PBEsol predicts that Ti<sub>3</sub>Ga (space group I4/mmm) (under biaxial strain of +2% in the (001) plane) has a D(E) averaged from about 0.2 eV below to about 0.2 eV above E<sub>F</sub> of 1.007 states/eV per atom, a mean Fermi velocity ⟨v<sub>F</sub>⟩ of 2.383 10⁵ m/s, a ΔE vs. the undeformed cell of 7.504 meV/atom and a mean biaxial stress (tension positive) of 3.955 GPa. PBEsol predicts that NaAlSiO<sub>4</sub> (space group C2) has a m<sub>h</sub>* (harmonic average over directions) of 8.026 m0 and an E<sub>rel</sub> (reference: I-4 ordering, 100% unlike pairs) of 39.01 meV/atom. HSE06 gives AgBC<sub>4</sub>PN<sub>3</sub> (space group R3m) (-1.2% uniaxial deformation along [11-20]) a m<sub>e</sub>* of 3.28 m0. M06-SX gives VRh3 (space group Pm-3m) a D(E) averaged from about 0.2 eV below to about 0.2 eV above E<sub>F</sub> of 0.306 states/eV per atom and a mean Fermi velocity ⟨v<sub>F</sub>⟩ of 8.920 10⁵ m/s. HSE06 predicts that chromium diphosphide (space group P-6m2) has an E<sub>f</sub> of 0.0 eV atom⁻¹. rigid-ion Morse (force field) predicts that zircon-type ZrSiO<sub>4</sub> (ε<sub>biax</sub> = +2% in the (110) plane, all other strains zero) has a ΔE vs. the undeformed cell of 14.40 meV/atom and a mean biaxial stress (tension positive) of 10.06 GPa. r²SCAN+D3(BJ) predicts that Sb2InSn (space group P4/mmm) (-1% biaxial strain in the (001) plane) (remark: doubtful: the k-mesh, or the interpolation on it, may be too coarse) has a D(E) averaged from about 0.2 eV below to about 0.2 eV above E<sub>F</sub> of 0.468 states/eV per atom and a mean Fermi velocity ⟨v<sub>F</sub>⟩ of 9.016 10⁵ m/s. HSEsol gives Co1 Cs1 H6 Zn1 (space group P312, #149) a V/N of 12 Å³ per atom. PET-OMAD-S (machine-learned potential) predicts that Au<sub>5</sub>Sn<sub>4</sub>Bi (space group P3m1) has an E<sub>f</sub> of -0.1 eV atom⁻¹. HSE06 predicts that Mn<sub>2</sub>SnAl (space group P4/mmm) has a calculated electronic band gap of 0.0 eV. WC predicts that Sr<sub>2</sub>MgS<sub>3</sub> (space group P-3m1) has a C<sub>13</sub> of 38.82 GPa, a C<sub>33</sub> of 100.9 GPa, a C<sub>44</sub> of 43.21 GPa, a Poisson's ratio ν<sub>H</sub> in the Hill approximation of 0.253, a v<sub>L</sub> (polycrystal) of 5.501 km/s and a polycrystalline shear wave velocity of 3.164 km/s. MS2 predicts that Rb<sub>2</sub>NaTa<sub>3</sub>Se<sub>9</sub> (space group P-3m1) (remark: doubtful: it includes the strain energy of another functional's geometry) has an E<sub>f</sub> of -0.7 eV atom⁻¹. PBEsol gives triiron boride (space group Pnma) an a-axis length of 5.245 Å, a b lattice parameter of 6.522 Å, a c-axis length of 4.320 Å, a D<sub>calc</sub> of 8.016 g/cm^3, a ⟨d<sub>NN</sub>⟩ of 2.044 Å and a shortest B–X distance (X in the first shell) of 2.031 Å. In the lab, it shows a = 5.43, b = 6.66, c = 4.45 Å (polycrystal, X-ray and electron diffraction, on the paper's own axes). In the lab, Fe3B (tetragonal, I-4) shows a density of 7.3 g/cm³. PET-MAD-S 1.6 (machine-learned potential) predicts that Ba4Mg3Zn (space group P4/mmm) has a K<sub>0</sub> of 18 GPa. PBEsol predicts that K<sub>2</sub>TlAs (space group Amm2) has an E<sub>f</sub> of -0.3 eV atom⁻¹. HSE06 predicts that TaWIr3Co3 (space group Amm2) (at 5 GPa) has a V/N of 13 Å³ per atom. HSE06 predicts that FeSi-type chromium monogermanide (-1.5% uniaxial deformation along [111]) has a V/N of 14 Å³ per atom. PBEsol predicts that Ca<sub>3</sub>AlN<sub>3</sub> (space group Cmcm) has a D<sub>calc</sub> of 2.898 g/cm^3, a ⟨d<sub>NN</sub>⟩ of 2.048 Å, an a-axis length of 8.517 Å, a b lattice parameter of 10.24 Å, a c-axis length of 4.972 Å and a mean distance d<sub>avg</sub> of the 3 nearest atoms from the Al site of 1.851 Å. As measured, Ca3AlN3 (monoclinic, P21/c) has a density of 2.993 g/cm³ (single crystal, calculated from X-ray cell). PET-OMAD-S+D3(BJ) (machine-learned potential) predicts that Ag<sub>2</sub>GeSTe<sub>2</sub> (space group Cmc2<sub>1</sub>) (-1.6% uniaxial deformation along [100]) has a V/N of 25 Å³ per atom. PBEsol gives Mn<sub>4</sub>CoPtNi<sub>4</sub> (space group P4/m) (under biaxial strain of +1% in the (001) plane) (remark: not the ground state) an a-axis length of 5.788 Å, a c-axis length of 3.501 Å, a D<sub>calc</sub> of 10.03 g/cm^3, a ⟨d<sub>NN</sub>⟩ of 2.457 Å, a shortest Co–X distance (X in the first shell) of 2.446 Å and a longest Co bond length in the first coordination shell of 2.508 Å. r²SCAN predicts that Sc<sub>2</sub>RuNi (space group P4/mmm) has a D(E) averaged from about 0.2 eV below to about 0.2 eV above E<sub>F</sub> of 0.335 states/eV per atom and a mean Fermi velocity ⟨v<sub>F</sub>⟩ of 4.512 10⁵ m/s. r²SCAN predicts that K<sub>2</sub>BaMnV<sub>2</sub>O<sub>8</sub> (space group P-3m1) (under biaxial strain of -2% in the (11-20) plane) has a net magnetic moment μ of 0.4 Bohr magnetons per atom. PBEsol gives RuIr<sub>2</sub>Si<sub>2</sub> (space group P-3m1) an E<sub>f</sub> of -0.6 eV atom⁻¹. r²SCAN+rVV10 gives Mn2Co3NiAu2N (space group Fmm2) (-2.25% biaxial strain in the (001) plane) a D(E) averaged from about 0.2 eV below to about 0.2 eV above E<sub>F</sub> of 0.523 states/eV per atom, a spin polarisation of the electronic states near the Fermi level of -22.15 % and a highest spin magnetic moment among all atomic sites of 3.285 Bohr magnetons.